First-principles data

v2-sregTM run on TiVInC in P-3m1 finished: density of states within about 0.4 eV of the Fermi level = 0.534 states/eV per atom
r2SCAN+D3(BJ) run on Sc4PtAu3 in Pmmm, neutral Pt-site vacancy, supercell of 32 atoms finished: density of states within about 0.4 eV of the Fermi level = 0.670 states/eV per atom
DFT (r2SCAN) run on Ni3Cu2Ga in C2/m finished: density of states within about 0.4 eV of the Fermi level = 0.464 states/eV per atom
r2SCAN+D4 run on La9In3N2 in P-3m1, C substituting for N, 1 in 4 finished: density of states within about 0.4 eV of the Fermi level = 0.788 states/eV per atom
DFT (PBEsol) run on Sc2ZrNiCu2AlGa2 in Amm2 finished: density of states within about 0.4 eV of the Fermi level = 0.672 states/eV per atom, highest zone-centre vibration of the computed cell = 311.9 cm⁻¹
hybrid DFT (HSE06) run on PtPdNi2Si2 in P4mm, Al-for-Ni substitution, site fraction 1/8 finished: density of states within about 0.4 eV of the Fermi level = 0.260 states/eV per atom
SOGGA run on CePd2In in P6_3/mmc finished: density of states within about 0.4 eV of the Fermi level = 2.544 states/eV per atom, spin polarisation near the Fermi level = 36.97 %, largest spin moment on one atom = 0.434 μB; vs measured: ordered moment 0.11 μB (for Ce, In NMR and NQR in the antiferromagnetic state)
DFT (PBEsol) run on RuO3 in P6_322, Cl-for-O substitution, site fraction 1/18 finished: density of states within about 0.4 eV of the Fermi level = 0.495 states/eV per atom
rVV10 run on SrMg2PtGe in I4mm, In-for-Mg substitution, site fraction 1/10 finished: density of states within about 0.4 eV of the Fermi level = 0.435 states/eV per atom
DFT (r2SCAN) run on La2Zn3Ga4Sn in C222, Li-for-Ga substitution (site 2 of 3), site fraction 1/12 finished: density of states within about 0.4 eV of the Fermi level = 0.297 states/eV per atom
DFT (r2SCAN) run on Ti3Mo13 in Amm2, neutral Mo-on-Ti antisite (next to 11 Mo and 3 Ti), 32-atom cell finished: density of states within about 0.4 eV of the Fermi level = 0.569 states/eV per atom
DFT (r2SCAN) run on InSb-IV in Cmcm, Fe-for-In substitution (site 2 of 2), site fraction 1/12 (remark: doubtful: the cells may differ in a second way, such as a distortion that only some of them made, so their differences needn't come from the stated change) finished: density of states within about 0.4 eV of the Fermi level = 0.393 states/eV per atom
DFT (r2SCAN) run on Y3Fe4Si4 in I-43m finished: density of states within about 0.4 eV of the Fermi level = 0.815 states/eV per atom
hybrid DFT (HSE06) run on Y2Pd5Cu5 in Pmmm, Cd-for-Pd substitution (next to 4 Cu, 5 Pd and 3 Y), site fraction 1/10 finished: density of states within about 0.4 eV of the Fermi level = 0.309 states/eV per atom
DFT (PBEsol) run on Hf3ZrPd4Ge4 in Cm finished: density of states within about 0.4 eV of the Fermi level = 0.270 states/eV per atom, energy of mixing from ZrPdGe and HfPdGe in the P63mc structure = -0.624 meV/atom
DFT (PBEsol) run on Ag2MnSbSe4 in Pmn2_1 finished: density of states within about 0.4 eV of the Fermi level = 0.306 states/eV per atom, spin polarisation near the Fermi level = 77.09 %, largest spin moment on one atom = 3.617 μB
hybrid DFT (HSE06) run on Sc3Ir2Sn in P4/mmm, neutral Ir-site vacancy, supercell of 24 atoms finished: density of states within about 0.4 eV of the Fermi level = 0.402 states/eV per atom
DFT (PBEsol) run on AgCu2Cl4 in P-42m, neutral Ag-site vacancy, supercell of 28 atoms finished: density of states within about 0.4 eV of the Fermi level = 0.993 states/eV per atom, spin polarisation near the Fermi level = -21.06 %, net spin moment of the cell = 3.272 μB, largest spin moment on one atom = 0.244 μB
mTASK run on MnFe2Al in F-43m finished: density of states within about 0.4 eV of the Fermi level = 0.691 states/eV per atom, spin polarisation near the Fermi level = 7.51 %, largest spin moment on one atom = 3.695 μB
DFT-LDA run on A15 Cr finished: density of states within about 0.4 eV of the Fermi level = 0.861 states/eV per atom
mBEEF run on A15 Nb3Al in Pm-3n finished: density of states within about 0.4 eV of the Fermi level = 1.211 states/eV per atom
HSE03 run on Hf6PtAl2 in P-62m, Cd-for-Al substitution, site fraction 1/6 finished: density of states within about 0.4 eV of the Fermi level = 0.736 states/eV per atom
hybrid DFT (HSE06) run on Ir3Ni in P4/mmm finished: density of states within about 0.4 eV of the Fermi level = 0.658 states/eV per atom
N12 run on MnPd9Ni2 in P4/mmm, neutral Mn antisite on the Ni site, supercell of 48 atoms finished: density of states within about 0.4 eV of the Fermi level = 1.365 states/eV per atom, spin polarisation near the Fermi level = -22.36 %, net spin moment of the cell = 33.38 μB, largest spin moment on one atom = 3.809 μB